First-principles data

- monoclinic copper(II) orthovanadate in P2<sub>1</sub>/c: r2SCAN+U magnetization M 0.00 μB/atom
- tetragonal CuGaGeTe<sub>4</sub> in I-4: r²SCAN magnetization M 0.00 μB/atom
- tetragonal Mg<sub>4</sub>Ag<sub>3</sub> in I4/mmm: r²SCAN magnetization M 0.00 μB/atom
- monoclinic Ta<sub>2</sub>Cr<sub>2</sub>C<sub>3</sub> in C2/m: r²SCAN magnetization M 0.00 μB/atom
- koutekite (Cu<sub>5</sub>As<sub>2</sub>): r2SCAN+rVV10 magnetization M 0.00 μB/atom
- rhombohedral SrCa<sub>2</sub>(PO<sub>4</sub>)<sub>2</sub> in R-3m: HSE06 magnetization M 0.00 μB/atom
- cubic double perovskite Ba<sub>2</sub>FeReO<sub>6</sub>: r²SCAN magnetization M 0.30 μB/atom [observed: saturation moment per atom = 0.3 μB (ordered double perovskite, high-field magnetization)]
- rhombohedral Sc<sub>3</sub>GaS<sub>6</sub> in R3: r²SCAN magnetization M 0.00 μB/atom
- monoclinic GaGe<sub>3</sub>C<sub>3</sub>N in Pm: r²SCAN magnetization M 0.00 μB/atom
- tetragonal Ca<sub>3</sub>Fe<sub>2</sub>Hf<sub>2</sub>SiO<sub>12</sub> in I4<sub>1</sub>/acd: r2SCAN+U magnetization M 0.00 μB/atom
- tetragonal Ga<sub>4</sub>SnSb<sub>2</sub>Te in I-42m: r2SCAN+rVV10 magnetization M 0.00 μB/atom
- orthorhombic Sc<sub>2</sub>ZnGa<sub>5</sub> in Pbam: r²SCAN magnetization M 0.00 μB/atom